1. C20H18N4 in P-1: r2SCAN+rVV10 shear modulus 5.6 GPa, Young's modulus 14.8 GPa, Poisson ratio 0.33, density 1.35 g/cm³, hydrostatic bulk modulus 12.2 GPa, universal anisotropy index 4.2
2. O5V2 in P-1: DFT-r2SCAN shear modulus 22.7 GPa, Young's modulus 59.8 GPa, Poisson ratio 0.32, density 3.17 g/cm³, hydrostatic bulk modulus 47.7 GPa, universal anisotropy index 2.5 [experimental value: O5V2 (Pmmn): bulk modulus 50 GPa; O5V2 (orthorhombic, Pmmn): density 3.371 g/cm³ (293 K, calculated from X-ray cell)]
3. Ti3Pd5 in P4/mmm: DFT-r2SCAN shear modulus 48.5 GPa, Young's modulus 133 GPa, Poisson ratio 0.37, density 9.13 g/cm³, hydrostatic bulk modulus 177 GPa, universal anisotropy index 3.1
4. IrMg2RhSn4 in Amm2: DFT-r2SCAN shear modulus 44.9 GPa, Young's modulus 117 GPa, Poisson ratio 0.31, density 8.34 g/cm³, hydrostatic bulk modulus 101 GPa, universal anisotropy index 0.52
5. SbSe4V in C2/m: r2SCAN+rVV10 shear modulus 21.0 GPa, Young's modulus 52.6 GPa, Poisson ratio 0.25, density 5.55 g/cm³, hydrostatic bulk modulus 27.4 GPa, universal anisotropy index 5.3
6. Ga6La4O15 in Ima2: DFT-r2SCAN shear modulus 50.7 GPa, Young's modulus 135 GPa, Poisson ratio 0.33, density 5.94 g/cm³, hydrostatic bulk modulus 130 GPa, universal anisotropy index 0.34
7. Cs2F6KSc in Fm-3m: DFT-r2SCAN shear modulus 19.0 GPa, Young's modulus 48.9 GPa, Poisson ratio 0.29, density 3.99 g/cm³, hydrostatic bulk modulus 38.0 GPa, universal anisotropy index 0.65
8. AlMgPd2 in P4/mmm: DFT-r2SCAN shear modulus 44.2 GPa, Young's modulus 119 GPa, Poisson ratio 0.34, density 7.31 g/cm³, hydrostatic bulk modulus 125 GPa, universal anisotropy index 2.4
9. CuGa2Sc in Cmcm: DFT-r2SCAN shear modulus 62.9 GPa, Young's modulus 157 GPa, Poisson ratio 0.25, density 6.49 g/cm³, hydrostatic bulk modulus 104 GPa, universal anisotropy index 0.42
10. O2RbTl in R-3m: DFT-r2SCAN shear modulus 28.5 GPa, Young's modulus 76.8 GPa, Poisson ratio 0.35, density 7.94 g/cm³, hydrostatic bulk modulus 83.1 GPa, universal anisotropy index 0.73
11. C3Si2Ti5 in R-3m: DFT-r2SCAN shear modulus 142 GPa, Young's modulus 339 GPa, Poisson ratio 0.19, density 4.46 g/cm³, hydrostatic bulk modulus 185 GPa, universal anisotropy index 0.04
12. TaReSi in P-62m: DFT-r2SCAN shear modulus 127 GPa, Young's modulus 330 GPa, Poisson ratio 0.30, density 14.8 g/cm³, hydrostatic bulk modulus 274 GPa, universal anisotropy index 0.60
13. F11Ni6O in Amm2: r2SCAN+U shear modulus 42.8 GPa, Young's modulus 115 GPa, Poisson ratio 0.34, density 4.81 g/cm³, hydrostatic bulk modulus 123 GPa, universal anisotropy index 3.1
14. AgLaO8W2 in P-1: DFT-r2SCAN shear modulus 36.2 GPa, Young's modulus 94.3 GPa, Poisson ratio 0.30, density 7.44 g/cm³, hydrostatic bulk modulus 62.2 GPa, universal anisotropy index 2.7
15. La2Zn2Zr3 in R3m: DFT-r2SCAN shear modulus 31.6 GPa, Young's modulus 81.2 GPa, Poisson ratio 0.29, density 6.53 g/cm³, hydrostatic bulk modulus 62.3 GPa, universal anisotropy index 0.55
16. Ba3HfO9Zr2 in P-3m1: DFT-r2SCAN shear modulus 103 GPa, Young's modulus 257 GPa, Poisson ratio 0.24, density 6.87 g/cm³, hydrostatic bulk modulus 166 GPa, universal anisotropy index 0.07
17. AgGdS2 in P4_12_12: DFT-r2SCAN shear modulus 23.4 GPa, Young's modulus 61.2 GPa, Poisson ratio 0.31, density 5.86 g/cm³, hydrostatic bulk modulus 46.2 GPa, universal anisotropy index 1.4
18. Ag4Ba3In4 in Immm: DFT-r2SCAN shear modulus 12.6 GPa, Young's modulus 34.2 GPa, Poisson ratio 0.36, density 6.56 g/cm³, hydrostatic bulk modulus 38.2 GPa, universal anisotropy index 0.57
19. Nb2RhS6 in C2/m: r2SCAN+rVV10 shear modulus 30.2 GPa, Young's modulus 75.3 GPa, Poisson ratio 0.24, density 4.63 g/cm³, hydrostatic bulk modulus 35.6 GPa, universal anisotropy index 4.4
20. Ca3Sb2Te2S4 in R-3m: r2SCAN+rVV10 shear modulus 25.2 GPa, Young's modulus 62.8 GPa, Poisson ratio 0.25, density 4.30 g/cm³, hydrostatic bulk modulus 39.3 GPa, universal anisotropy index 0.87
21. Ni8Te in I4/mmm: DFT-r2SCAN shear modulus 77.2 GPa, Young's modulus 204 GPa, Poisson ratio 0.32, density 9.58 g/cm³, hydrostatic bulk modulus 188 GPa, universal anisotropy index 0.53
22. Sc3Al2Ge4 in C2/m: DFT-r2SCAN shear modulus 54.4 GPa, Young's modulus 134 GPa, Poisson ratio 0.23, density 4.69 g/cm³, hydrostatic bulk modulus 80.5 GPa, universal anisotropy index 0.54
23. CaCuO2 in P4/mmm: DFT-r2SCAN shear modulus 75.2 GPa, Young's modulus 191 GPa, Poisson ratio 0.27, density 4.84 g/cm³, hydrostatic bulk modulus 128 GPa, universal anisotropy index 1.9 [experimental value: bulk modulus 96 GPa]
24. CuHf2P in P2_1/m: DFT-r2SCAN shear modulus 102 GPa, Young's modulus 254 GPa, Poisson ratio 0.25, density 11.4 g/cm³, hydrostatic bulk modulus 165 GPa, universal anisotropy index 0.31
25. NiPt4Zn5 in P4/mmm: DFT-r2SCAN shear modulus 70.6 GPa, Young's modulus 189 GPa, Poisson ratio 0.34, density 14.2 g/cm³, hydrostatic bulk modulus 191 GPa, universal anisotropy index 0.95
26. FNO3Xe in P2_1/c: r2SCAN+rVV10 shear modulus 8.4 GPa, Young's modulus 21.4 GPa, Poisson ratio 0.28, density 3.74 g/cm³, hydrostatic bulk modulus 16.1 GPa, universal anisotropy index 0.31
27. Gd2Ge3Zn6 in P-62m: DFT-r2SCAN shear modulus 57.4 GPa, Young's modulus 141 GPa, Poisson ratio 0.23, density 7.76 g/cm³, hydrostatic bulk modulus 87.5 GPa, universal anisotropy index 0.00
28. Sc2Ti2Sb2N in I4/mmm: DFT-r2SCAN shear modulus 53.6 GPa, Young's modulus 137 GPa, Poisson ratio 0.28, density 5.73 g/cm³, hydrostatic bulk modulus 101 GPa, universal anisotropy index 0.51
29. CaMnRuGe2 in I-4m2: DFT-r2SCAN shear modulus 53.8 GPa, Young's modulus 136 GPa, Poisson ratio 0.26, density 6.33 g/cm³, hydrostatic bulk modulus 96.0 GPa, universal anisotropy index 0.21
30. YTa3O9 in P1: DFT-r2SCAN shear modulus 77.1 GPa, Young's modulus 200 GPa, Poisson ratio 0.30, density 7.30 g/cm³, hydrostatic bulk modulus 163 GPa, universal anisotropy index 0.92
31. Bi2IrZr6 in P-62m: DFT-r2SCAN shear modulus 61.4 GPa, Young's modulus 157 GPa, Poisson ratio 0.28, density 9.44 g/cm³, hydrostatic bulk modulus 117 GPa, universal anisotropy index 0.15
32. Ga2HfTa3 in Fmm2: DFT-r2SCAN shear modulus 121 GPa, Young's modulus 297 GPa, Poisson ratio 0.23, density 13.8 g/cm³, hydrostatic bulk modulus 183 GPa, universal anisotropy index 0.18